First-principles data

cubic Mn3GaN (Pm-3m, No. 221), +0.8% (001) biaxial strain by r²SCAN => DOS within ~0.2 eV of EF 0.649 states/eV per atom, spin polarization around the Fermi energy -36.76 %, max. atomic spin moment ms 2.916 μB [measured: unstrained Mn3GaN (cubic, Pm-3m): ordered moment = 2.34 μB (for Mn, 4.2 K)]
Sr4Bi2PN (Amm2) by r²SCAN (remark: doubtful) => DOS within ~0.2 eV of EF 0.278 states/eV per atom
AuInSe2 (I4/mcm), on the lattice of TlInSe2 by LDA (VWN) (remark: doubtful) => DOS within ~0.2 eV of EF 0.270 states/eV per atom
face-centered cubic Co by PBE => DOS within ~0.2 eV of EF 1.192 states/eV per atom, mean Fermi speed 3.679 10⁵ m/s, spin polarization around the Fermi energy -74.43 %, GH 98.66 GPa, Hill-averaged Young's modulus 254.9 GPa, elastic tensor component C11 282.4 GPa [measured: Young's modulus = 199.7 GPa (β (fcc), 298 K), C11 = 225 GPa (298 K); Co (P63/mmc): shear modulus = 75 GPa]
cubic InBaH3 (Pm-3m, No. 221), lattice fixed to that of LiBaH3 by PBE => DOS within ~0.2 eV of EF 0.408 states/eV per atom
orthorhombic ZrWS2 (Pmm2, No. 25), [010] axis strained uniaxially by -3% by GFN1-xTB (tight binding) (remark: doubtful: it relaxed to a cell whose proportions differ from the given one's by over 8%) => DOS within ~0.2 eV of EF 0.813 states/eV per atom, mean Fermi speed 2.001 10⁵ m/s, E_strain 5.443 meV per atom, σ_uniaxial (tensile > 0) -2.456 GPa
VGeSi (Fdd2), +0.75% uniaxial strain along [100] by r²SCAN => DOS within ~0.2 eV of EF 0.538 states/eV per atom, E_strain 0.707 meV per atom, σ_uniaxial (tensile > 0) 2.261 GPa
Al3NPSb (Cm), +0.5% uniaxial strain along [100] by LDA => DOS within ~0.2 eV of EF 0.175 states/eV per atom, E_strain 0.219 meV per atom, σ_uniaxial (tensile > 0) 0.748 GPa
hexagonal InTaSe4 (P-6m2, No. 187) by rev-vdW-DF2 => DOS within ~0.2 eV of EF 0.812 states/eV per atom
fct CoPt by PBEsol => DOS within ~0.2 eV of EF 1.106 states/eV per atom, mean Fermi speed 3.952 10⁵ m/s, spin polarization around the Fermi energy -61.51 %, max. atomic spin moment ms 1.827 μB, Drude plasma energy ħω_p averaged over directions 7.068 eV, free-carrier plasma energy in the ab plane 7.286 eV [measured: ordered moment = 1.7 μB (for Co, on a powder)]
hexagonal MnS (P6_3/mmc, No. 194), pressurized to 2.5 GPa by r²SCAN (remark: doubtful) => DOS within ~0.2 eV of EF 0.088 states/eV per atom
tetragonal Ba2RuMnBi4 (I-4m2, No. 119), +1% (001) biaxial strain by PBE (remark: doubtful) => DOS within ~0.2 eV of EF 1.109 states/eV per atom, E_strain 1.034 meV per atom, average in-plane stress (tensile positive) 0.601 GPa
rock salt GaAs by r²SCAN => DOS within ~0.2 eV of EF 0.532 states/eV per atom, mean Fermi speed 9.313 10⁵ m/s
TiWN2 (R-3m), at 1.5 GPa by PBE => DOS within ~0.2 eV of EF 0.541 states/eV per atom
monoclinic ZrNb (P2_1/m, No. 11) by r²SCAN => DOS within ~0.2 eV of EF 1.334 states/eV per atom, mean Fermi speed 3.343 10⁵ m/s
rhombohedral TiBiFe2O6 (R3, No. 146), +1.5% (0001) biaxial strain by revTPSS => DOS within ~0.2 eV of EF 0.695 states/eV per atom, spin polarization around the Fermi energy -22.18 %, max. atomic spin moment ms 3.654 μB
Cu3Au-type ScPt3 by PBEsol => DOS within ~0.2 eV of EF 0.675 states/eV per atom, mean Fermi speed 3.906 10⁵ m/s
trigonal VMoN2 (P-3m1, No. 164), [0001] axis strained uniaxially by +3% by AM05 => DOS within ~0.2 eV of EF 0.488 states/eV per atom, mean Fermi speed 4.954 10⁵ m/s
Si5C (P3m1), on the lattice of Ge5C by SCAN => DOS within ~0.2 eV of EF 0.044 states/eV per atom
hexagonal ordered TiTe0.25Se0.75 (P-6m2, No. 187) by PBEsol => DOS within ~0.2 eV of EF 0.651 states/eV per atom
LaRu3SiSb (P-6m2), +1.6% uniaxial strain along [1-100], other dimensions held by PBE => DOS within ~0.2 eV of EF 0.851 states/eV per atom
trigonal CuHfN2 (P3m1, No. 156) by LDA => DOS within ~0.2 eV of EF 0.822 states/eV per atom, mean Fermi speed 2.643 10⁵ m/s
monoclinic Sn4SSe2Te (Pm, No. 6), lattice fixed to that of Ge4SSe2Te by PW91 (remark: doubtful) => DOS within ~0.2 eV of EF 0.064 states/eV per atom
W (Fm-3m) by r2SCAN+rVV10 => DOS within ~0.2 eV of EF 1.225 states/eV per atom, mean Fermi speed 4.842 10⁵ m/s
tetragonal Ba2RuTiO6 (P4/mmm, No. 123) by PBE => DOS within ~0.2 eV of EF 0.380 states/eV per atom
orthorhombic MnFeCo2Ni4 (Pmm2, No. 25), [100] axis strained uniaxially by +1% by PBEsol => DOS within ~0.2 eV of EF 0.978 states/eV per atom, spin polarization around the Fermi energy -32.05 %, max. atomic spin moment ms 3.120 μB
cubic LaC6 (Pm-3m, No. 221) by r²SCAN => DOS within ~0.2 eV of EF 0.341 states/eV per atom
cubic InSn (Pm-3m, No. 221) by PBEsol => DOS within ~0.2 eV of EF 0.511 states/eV per atom, mean Fermi speed 13.35 10⁵ m/s, elastic tensor component C11 40.64 GPa, elastic tensor component C12 55.38 GPa, elastic tensor component C44 15.06 GPa
SrPd2As2 (I4/mmm) by LDA => DOS within ~0.2 eV of EF 0.397 states/eV per atom
TiBr3, two-dimensional (2D) nanosheet, uniaxial ε = -0.75% along the shortest lattice translation by PBEsol => DOS within ~0.2 eV of EF 0.497 states/eV per atom, spin polarization around the Fermi energy 99.67 %, max. atomic spin moment ms 0.774 μB, E_strain 0.203 meV per atom, uniaxial membrane stress (negative in compression) -0.225 N/m
tetragonal Sr2TiRuO6 (P4/mmm, No. 123) by LDA => DOS within ~0.2 eV of EF 0.342 states/eV per atom
trigonal WNb2C3 (P-3m1, No. 164), +2% (0001) biaxial strain by PBEsol => DOS within ~0.2 eV of EF 0.417 states/eV per atom